With GW (G0W0@PBE), we obtain for anatase titanium dioxide (-2% (110) biaxial strain) a calculated smallest direct gap of 3.878 eV. Experiment gives unstrained TiO2 (anatase, I41/amd) a smallest direct gap of 3.5 eV.

Calculations on gallium arsenide with PBE+D3 yield a calculated smallest direct gap of 0.290 eV. As measured, GaAs (F-43m) has a band gap of 1.4 eV (zincblende).

Calculations on In2AlAs3 (P3m1) (-3.6% uniaxial strain parallel to [11-20]) with DFT-PBEsol (remark: doubtful: the gap is so narrow that the bands may be crossed or inverted) yield a calculated smallest direct gap of 0.021 eV.

With DFT-PBE, we obtain for a sheet of PtSSe (+0.8% biaxial strain in its plane) a calculated smallest direct gap of 1.613 eV.

Calculations on cubic zirconia with DFT (LDA) yield a calculated smallest direct gap of 3.730 eV. Experimentally, ZrO2 (monoclinic, P21/c) has a smallest direct gap of 5.3 eV (electron energy loss spectroscopy).

With DFT-PBEsol, we obtain for ThTi2O6 (C2/m) (+3% uniaxial strain along [001], other dimensions held) a calculated smallest direct gap of 3.208 eV.

With DFT-HSE06, we obtain for 3C-SiC (F-43m) a calculated smallest direct gap of 5.732 eV. Measurements on SiC (F-43m) find a smallest direct gap of 6.0 eV (cubic, 300 K).

Calculations on ScAl2N3 (P3m1) with GW (G0W0@PBEsol) yield a calculated smallest direct gap of 4.295 eV.

With HSE06@PBE, we obtain for Hg3AsSe4I (P6_3mc) (under an applied pressure of 4.5 GPa) a calculated smallest direct gap of 2.090 eV.

Calculations on BeCd2HgTe4 (Pm) (+1.5% (010) biaxial strain) with DFT-PBEsol yield a calculated smallest direct gap of 0.328 eV.

Calculations on InAlN2 (P3m1) (-4.5% uniaxial strain parallel to [0001]) with DFT-PBEsol yield a calculated smallest direct gap of 1.234 eV. As measured, Al0.5In0.5N (alloy, wurtzite, P63mc) has an optical gap of 2.56 eV (film, sputtered on sapphire, degenerate n-type 10^20-10^21 cm-3, Burstein-Moss shifted).

Calculations on W3MoO12 (P4/mmm) (under an applied pressure of 9 GPa) with DFT (LDA) yield a calculated smallest direct gap of 0.252 eV.

With HSE06@PBE, we obtain for a nanosheet of WMoSe4 (under an in-plane biaxial strain of +1%) a calculated smallest direct gap of 1.816 eV.

With HSE06@PBE, we obtain for Ga8SnGeO16 (P-1) (under biaxial strain of -3% in the (010) plane, other dimensions fixed) a calculated smallest direct gap of 4.571 eV.

With DFT-r2SCAN, we obtain for Na4LiBr5 (I4/mmm) (+0.5% uniaxial strain parallel to [001]) a calculated smallest direct gap of 5.009 eV.

Calculations on Ge3Si3N8 (P-6) with HSE06@PBE yield a calculated smallest direct gap of 4.742 eV.